Calculated properties

[r2SCAN] Pb3ZnTe4 (P-43m): mass per unit volume = 5.844 g/cm^3, mean nearest-neighbor separation = 2.860 Å, lattice parameter a = 6.981 Å, mean first-shell distance at the Te site = 2.686 Å
[HSEsol] HfMoWN3 (Imm2), at 2.5 GPa: electronic DOS in a window of about ±0.2 eV centered on the Fermi energy = 0.376 states/eV per atom
[HSE06+D3] AgNCO (P21/m), at 4.5 GPa: CBM effective mass = 1.62 m₀
[HSE06] Cu2ZnSnS4 (Pmn21), at 12 GPa: atomic volume = 17.8 Å³ per atom [observed: Cu2ZnSnS4 (I-4) at ambient pressure: volume = 20.02 Å³/atom (293 K, diffraction)]
[MACE-MPA-0 (machine-learned potential)] CsAg2OCl (P4/mmm) (remark: doubtful: it relaxed to a cell whose proportions differ from the given one's by over 8%): G_H = 8.26 GPa, Hill-averaged Young's modulus = 21.83 GPa, highest Γ-point phonon frequency of the simulation cell = 317.3 cm-1, Poisson's ratio from the Hill-averaged bulk and shear moduli = 0.321
[HSEsol] PbCdSnTe3 (P3m1), (0001) in-plane biaxial strain of +2.4%: theoretical bandgap = 0.41 eV
[PET-MAD-S 1.6+D3(BJ) (machine-learned potential)] TeAsCl (P3m1) (remark: without LO-TO splitting): ω_max(Γ) = 232 cm-1
[PBEsol] HfTaW2C4 (C2/m), (001) in-plane biaxial strain of +1.6%: theoretical bandgap = 0.00 eV
[r2SCAN+rVV10] Nb3TiN3 (Immm): electronic DOS in a window of about ±0.2 eV centered on the Fermi energy = 0.434 states/eV per atom
[r2SCAN] MgTa4InC2 (P-6m2): electronic DOS in a window of about ±0.2 eV centered on the Fermi energy = 0.389 states/eV per atom
[HSEsol] Ti2WAl2 (C2/m), at a pressure of 5 GPa: electronic DOS in a window of about ±0.2 eV centered on the Fermi energy = 0.463 states/eV per atom
[PET-OMat-S (machine-learned potential)] Nb3Ge2 (P4/mbm): heat of formation = -0.43 eV atom⁻¹
[HSE06] Rb2PbS2 (Ibam): CBM effective mass = 1.01 m₀
[PBEsol] La2Y2In2O (I4/mmm): electronic DOS in a window of about ±0.2 eV centered on the Fermi energy = 0.688 states/eV per atom, G_H = 32.27 GPa, Hill-averaged Young's modulus = 83.07 GPa, elastic stiffness constant C11 = 123.1 GPa, elastic stiffness constant C12 = 48.31 GPa, elastic stiffness constant C13 = 35.69 GPa
[r2SCAN-L] Ru2Al3 (I4/mmm), +1.5% uniaxial strain along [100], other dimensions held: strain energy E_s = 3.076 meV per atom, stress along the uniaxial loading direction (positive for tension) = 4.792 GPa
[PBEsol] CeCu2Si2 (I4/mmm), at a pressure of 4 GPa (remark: without LO-TO splitting): ω_max(Γ) = 460 cm-1